Calculated properties

In experiments on Li2MnO3 (C2/m), the ordered moment is 2.296 μB (single crystal, for Mn, 10 K, single-crystal neutron diffraction). r2SCAN+rVV10 gives layered Li2MnO3 [C2/m] a maximum local moment m$_{max}$ of 2.47 μ_B, a net magnetization of 0.00 T and an E(lowest non-FM order) − E(FM) of -1 meV per magnetic atom.